DFT results

With DFT-HSE06, we obtain for monoclinic Rb2SiS3 in C2/m, No. 12 a volume of 30.8 Å³ per atom. In the lab, it shows a volume of 29.48 Å³/atom (296 K, diffraction). With optB86b-vdW, we obtain for tetragonal AgK5O2S in P4/mmm, No. 123 a volume of 27.3 Å³ per atom.